Task: estimate the PBE+D3(BJ) result for hexagonal MoTaSe₄ in P-6m2.
Answer: lattice parameter a 3.354 Å, c-axis length 12.65 Å, calculated density 7.987 g/cc and average nearest-neighbor distance ⟨dNN⟩ 2.562 Å

When MgH2 (P42/mnm) is measured, a = 4.517, c = 3.022 Å (rutile, tetragonal, 300 K, synchrotron powder XRD) and the density is 1.4 g/cm³.
Task: estimate the GGA-PBEsol result for rutile-type MgH₂.
Answer: lattice parameter a 4.476 Å, c-axis length 3.008 Å, calculated density 1.450 g/cc, average nearest-neighbor distance ⟨dNN⟩ 1.927 Å and minimum nearest-neighbour distance for Mg 1.927 Å

Task: estimate the GGA-PBEsol result for AuCu3Sn4 in P2/m.
Answer: lattice parameter a 5.116 Å, unit-cell edge length b 4.183 Å, c-axis length 7.228 Å, calculated density 9.260 g/cc, average nearest-neighbor distance ⟨dNN⟩ 2.610 Å and conventional-cell β 90.35 deg

Task: estimate the r²SCAN result for orthorhombic CdSn₂MgS₄ in Cmmm (under 8 GPa).
Answer: lattice parameter a 7.685 Å, unit-cell edge length b 10.79 Å, c-axis length 3.807 Å, calculated density 5.287 g/cc, average nearest-neighbor distance ⟨dNN⟩ 2.669 Å and minimum first-shell distance around Sn 2.698 Å

Task: estimate the GGA-PBE result for tetragonal Co₄RuSi₁₀ in I4/mmm.
Answer: lattice parameter a 3.776 Å, c-axis length 27.88 Å, calculated density 5.159 g/cc, average nearest-neighbor distance ⟨dNN⟩ 2.325 Å, minimum first-shell distance around Si 2.309 Å and distance from silicon to the furthest atom in its first coordination sphere 2.686 Å

Task: estimate the r²SCAN result for monoclinic NbTaSc₂O₈ in P2.
Answer: lattice parameter a 4.821 Å, unit-cell edge length b 5.699 Å, c-axis length 5.114 Å, calculated density 5.812 g/cc, average nearest-neighbor distance ⟨dNN⟩ 1.951 Å and conventional-cell β 91.29 deg

In experiments on ZrLi2O3 (C2/c), a = 5.427, b = 9.031, c = 5.423 Å (powder X-ray diffraction, on the paper's own axes) and the density is 4.15 g/cm³.
Q: What does GGA-PBE give for monoclinic ZrLi₂O₃?
A: The lattice parameter a is 5.454 Å, the unit-cell edge length b is 9.076 Å, the c-axis length is 5.454 Å, the calculated density is 4.084 g/cc, the average nearest-neighbor distance ⟨dNN⟩ is 2.082 Å and the conventional-cell β is 112.7 deg.

Task: estimate the GGA-PBE result for hexagonal BaLiAs in P-6m2 (biaxially strained by -1.2% in the (0001) plane).
Answer: lattice parameter a 4.495 Å, c-axis length 4.637 Å, calculated density 4.485 g/cc, average nearest-neighbor distance ⟨dNN⟩ 2.890 Å, minimum first-shell distance around Ba 3.480 Å and distance from barium to the furthest atom in its first coordination sphere 3.480 Å

Q: What does GGA-PBE give for orthorhombic PdCdO₂ in Pmna?
A: The lattice parameter a is 5.553 Å, the unit-cell edge length b is 4.535 Å, the c-axis length is 4.640 Å, the calculated density is 7.129 g/cc and the average nearest-neighbor distance ⟨dNN⟩ is 2.090 Å.

Q: What does PBE+D3(BJ) give for trigonal SnVSSe₃ in P3m1?
A: The lattice parameter a is 3.591 Å, the c-axis length is 11.63 Å, the calculated density is 5.608 g/cc and the average nearest-neighbor distance ⟨dNN⟩ is 2.566 Å.

Q: What does GGA-PBEsol give for rhombohedral Au₂O₃I in R-3m (under 8 GPa)?
A: The lattice parameter a is 6.377 Å, the c-axis length is 15.72 Å, the calculated density is 10.24 g/cc, the average nearest-neighbor distance ⟨dNN⟩ is 2.153 Å, the minimum first-shell distance around O is 2.006 Å and the distance from oxygen to the furthest atom in its first coordination sphere is 2.242 Å.

In experiments on unstrained Se (grey hexagonal, P3121), a = 4.366, c = 4.959 Å. In experiments on unstrained Se (hexagonal, P3121), the density is 4.808 g/cm³ (299 K).
Q: What does PBE+D3(BJ) give for t-Se (uniaxial strain ∥ [11-20]: +1.5%)?
A: The lattice parameter a is 4.063 Å, the c-axis length is 5.121 Å, the calculated density is 5.325 g/cc, the average nearest-neighbor distance ⟨dNN⟩ is 2.441 Å, the minimum first-shell distance around Se is 2.441 Å and the distance from selenium to the furthest atom in its first coordination sphere is 2.444 Å.

Q: What does LDA give for monoclinic Hg₆S₂SeTe₃ in Cm (biaxially strained by -2% in the (001) plane)?
A: The lattice parameter a is 15.85 Å, the unit-cell edge length b is 4.287 Å, the c-axis length is 10.64 Å, the calculated density is 8.237 g/cc, the average nearest-neighbor distance ⟨dNN⟩ is 2.600 Å and the minimum first-shell distance around Se is 2.617 Å.

Q: What does PBE+D3(BJ) give for trigonal WSSe in P-3m1?
A: The lattice parameter a is 3.216 Å, the c-axis length is 12.47 Å, the calculated density is 8.768 g/cc, the average nearest-neighbor distance ⟨dNN⟩ is 2.452 Å, the minimum first-shell distance around W is 2.413 Å and the distance from tungsten to the furthest atom in its first coordination sphere is 2.531 Å.

Task: estimate the LDA result for triclinic Pb₂SSe in P-1 (C2/m ordered phase).
Answer: lattice parameter a 4.208 Å, unit-cell edge length b 7.282 Å, c-axis length 7.292 Å, calculated density 8.280 g/cc and average nearest-neighbor distance ⟨dNN⟩ 2.956 Å

Experimentally, LaSi (Pnma) has a = 8.392, b = 3.999, c = 6.062 Å (X-ray diffraction, on the paper's own axes) and a density of 5.43 g/cm³ (X-ray).
Task: estimate the r²SCAN result for FeB-type LaSi.
Answer: lattice parameter a 8.494 Å, unit-cell edge length b 4.008 Å, c-axis length 6.071 Å, calculated density 5.366 g/cc and average nearest-neighbor distance ⟨dNN⟩ 2.834 Å

In the lab, Ba2CoSe2O6Cl2 (Pnnm) shows a = 6.763, b = 12.645, c = 5.387 Å (293 K, diffraction, on the paper's own axes).
Q: What does GGA-PBEsol give for Ba2CoSe2O6Cl2 in Pnnm (-1.5% uniaxial strain along [010])?
A: The lattice parameter a is 6.814 Å, the unit-cell edge length b is 12.31 Å, the c-axis length is 5.361 Å, the calculated density is 4.861 g/cc, the average nearest-neighbor distance ⟨dNN⟩ is 2.016 Å and the minimum first-shell distance around Co is 2.035 Å.

Q: What does GGA-PBE give for tetragonal In₂AsP in P-4m2?
A: The lattice parameter a is 4.294 Å, the c-axis length is 6.076 Å, the calculated density is 4.973 g/cc, the average nearest-neighbor distance ⟨dNN⟩ is 2.615 Å, the minimum first-shell distance around P is 2.600 Å and the distance from phosphorus to the furthest atom in its first coordination sphere is 2.600 Å.

Q: What does GGA-PBE give for Hf4CN2 in I-4m2 (-2.25% uniaxial strain along [110])?
A: The lattice parameter a is 4.541 Å, the c-axis length is 9.243 Å, the calculated density is 13.15 g/cc, the average nearest-neighbor distance ⟨dNN⟩ is 2.242 Å, the minimum first-shell distance around C is 2.273 Å and the distance from carbon to the furthest atom in its first coordination sphere is 2.305 Å.

In the lab, unstrained GeTe (R3m) shows a = 4.16, c = 10.677 Å (powder XRD) and a density of 6.14 g/cm³.
Task: estimate the GGA-PBEsol result for α-GeTe (biaxially strained by +0.8% in the (11-20) plane).
Answer: lattice parameter a 4.184 Å, c-axis length 10.57 Å, calculated density 6.261 g/cc, average nearest-neighbor distance ⟨dNN⟩ 2.828 Å, minimum first-shell distance around Ge 2.828 Å and distance from germanium to the furthest atom in its first coordination sphere 3.169 Å

Q: What does GGA-PBE give for rhombohedral ZnEuS₂ in R-3m?
A: The lattice parameter a is 3.927 Å, the c-axis length is 18.81 Å, the calculated density is 5.583 g/cc and the average nearest-neighbor distance ⟨dNN⟩ is 2.701 Å.

Measurements on TaCuS3 (Pnma) find a = 9.49, b = 3.53, c = 11.82 Å (diffraction, on the paper's own axes).
Task: estimate the GGA-PBEsol result for orthorhombic TaCuS₃ in Pnma.
Answer: lattice parameter a 9.378 Å, unit-cell edge length b 3.468 Å, c-axis length 11.68 Å, calculated density 5.955 g/cc, average nearest-neighbor distance ⟨dNN⟩ 2.265 Å and minimum first-shell distance around S 2.252 Å

Task: estimate the GGA-PBE result for Ba3ZrSn2O9 in Cmmm (-2.25% biaxial strain in the (001) plane).
Answer: lattice parameter a 5.800 Å, unit-cell edge length b 17.40 Å, c-axis length 4.280 Å, calculated density 6.801 g/cc, average nearest-neighbor distance ⟨dNN⟩ 2.232 Å and minimum first-shell distance around Ba 2.876 Å

Task: estimate the GGA-PBEsol result for monoclinic NiCoSi₄ in C2/m.
Answer: lattice parameter a 12.51 Å, unit-cell edge length b 3.770 Å, c-axis length 6.536 Å, calculated density 5.035 g/cc, average nearest-neighbor distance ⟨dNN⟩ 2.293 Å and conventional-cell β 100.1 deg

Q: What does GGA-PBEsol give for monoclinic TiBaO₃ in Pm (biaxially strained by +1% in the (001) plane) (remark: doubtful)?
A: The lattice parameter a is 4.008 Å, the c-axis length is 4.018 Å, the average nearest-neighbor distance ⟨dNN⟩ is 2.100 Å, the minimum first-shell distance around O is 1.848 Å and the distance from oxygen to the furthest atom in its first coordination sphere is 2.012 Å.

Q: What does GGA-PBEsol give for trigonal AlSc₂N₃ in P-3m1?
A: The lattice parameter a is 3.078 Å, the c-axis length is 14.97 Å, the calculated density is 4.296 g/cc, the average nearest-neighbor distance ⟨dNN⟩ is 2.155 Å, the minimum first-shell distance around N is 2.103 Å and the distance from nitrogen to the furthest atom in its first coordination sphere is 2.208 Å.

Q: What does GGA-PBEsol give for TiVSi in R3m (at 3 GPa)?
A: The lattice parameter a is 6.830 Å, the c-axis length is 13.34 Å, the calculated density is 4.690 g/cc, the average nearest-neighbor distance ⟨dNN⟩ is 2.404 Å, the minimum first-shell distance around Ti is 2.419 Å and the distance from titanium to the furthest atom in its first coordination sphere is 2.772 Å.

Q: What does GGA-PBEsol give for Ga2AlP3 in P3m1 (+2% biaxial strain in the (0001) plane)?
A: The lattice parameter a is 3.930 Å, the c-axis length is 9.346 Å, the calculated density is 3.446 g/cc, the average nearest-neighbor distance ⟨dNN⟩ is 2.363 Å, the minimum first-shell distance around P is 2.356 Å and the distance from phosphorus to the furthest atom in its first coordination sphere is 2.391 Å.

In experiments on PrOCl (P4/nmm), a = 4.053, c = 6.799 Å.
Q: What does GGA-PBEsol give for tetragonal PrOCl in P4/nmm?
A: The lattice parameter a is 3.986 Å, the c-axis length is 6.717 Å, the calculated density is 5.987 g/cc and the average nearest-neighbor distance ⟨dNN⟩ is 2.563 Å.

Q: What does GGA-PBEsol give for trigonal Al₂GaIn₃N₆ in P3m1 (uniaxial strain ∥ [0001]: -1%)?
A: The lattice parameter a is 3.340 Å, the c-axis length is 16.17 Å, the calculated density is 5.868 g/cc, the average nearest-neighbor distance ⟨dNN⟩ is 1.987 Å, the minimum first-shell distance around Ga is 1.943 Å and the distance from gallium to the furthest atom in its first coordination sphere is 2.011 Å.

Task: estimate the GGA-PBE result for orthorhombic Ni₃CoHf₂Si₄ in C222 (biaxially strained by -2.25% in the (100) plane).
Answer: lattice parameter a 5.411 Å, unit-cell edge length b 9.484 Å, c-axis length 5.171 Å, calculated density 8.814 g/cc, average nearest-neighbor distance ⟨dNN⟩ 2.352 Å and minimum first-shell distance around Ni 2.238 Å

Q: What does GGA-PBEsol give for hexagonal Ge₃Hf₃N₈ in P-6 (biaxially strained by -2% in the (0001) plane)?
A: The lattice parameter a is 8.344 Å, the c-axis length is 3.291 Å, the calculated density is 7.241 g/cc, the average nearest-neighbor distance ⟨dNN⟩ is 1.892 Å, the minimum first-shell distance around Hf is 1.990 Å and the distance from hafnium to the furthest atom in its first coordination sphere is 2.077 Å.